DFT results

As measured, Pt3Tm (Pm-3m) has a volume of 16.48 Å³/atom (diffraction). Within r2SCAN+D4, Pt$_{3}$Tm (space group Pm$\bar{3}$m, no. 221) is found to have a volume of 16.5 Å³ per atom. Measurements on CuCl (F-43m) find a bulk modulus of 38.1 GPa (powder, high-pressure neutron diffraction). Within BEEF-vdW, zinc-blende CuCl (space group F-43m) is found to have a bulk modulus of 40 GPa. Measurements on GeO2 (P42/mnm) find a C33 of 599.4 GPa (single crystal, ultrasonics), a C44 of 161.5 GPa (single crystal, ultrasonics) and a C66 of 258.4 GPa (single crystal, ultrasonics). Within r2SCAN0, argutite (GeO$_{2}$) is found to have an elastic constant C33 of 654 GPa, an elastic constant C44 of 175 GPa and an elastic constant C66 of 285 GPa. When Sb (R-3m) is measured, the C33 is 45 GPa (single crystal, 295 K), the C44 is 39.3 GPa (single crystal, 295 K) and the C66 is 34.2 GPa (single crystal, ultrasonic pulse echo). Within vdW-DF-cx, A7 Sb is found to have an elastic constant C33 of 50.7 GPa, an elastic constant C44 of 41.7 GPa and an elastic constant C66 of 38.8 GPa. orthorhombic SnSe (space group Pnma, no. 62) was studied in vdW-DF2, where its elastic constant C33 equals 22.2 GPa, its elastic constant C44 equals 17.9 GPa and its elastic constant C66 equals 4.5 GPa. When Al2Be3Si6O18 (P6/mcc) is measured, a = 9.21, c = 9.17 Å (beryl, emerald variety). beryl (Al$_{2}$Be$_{3}$Si$_{6}$O$_{18}$) was studied in PBE0, where its lattice constant a equals 9.213 Å and its lattice constant c equals 9.200 Å. Measurements on Sr2TiO4 (I4/mmm) find a static permittivity of 39.41 (tetragonal Ruddlesden-Popper n=1, ceramic, Hakki-Coleman dielectric resonator). Within r2SCAN0, Ruddlesden-Popper Sr2TiO4 (space group I4/mmm) is found to have a static dielectric constant of 47.1. Experimentally, ZnErCsTe3 (Cmcm) has a = 4.36, b = 16.706, c = 11.534 Å (153 K, diffraction, on the paper's own axes). ZnErCsTe$_{3}$ (space group Cmcm, no. 63) was studied in rev-vdW-DF2, where its lattice constant a equals 4.362 Å, its lattice constant b equals 16.728 Å and its lattice constant c equals 11.539 Å.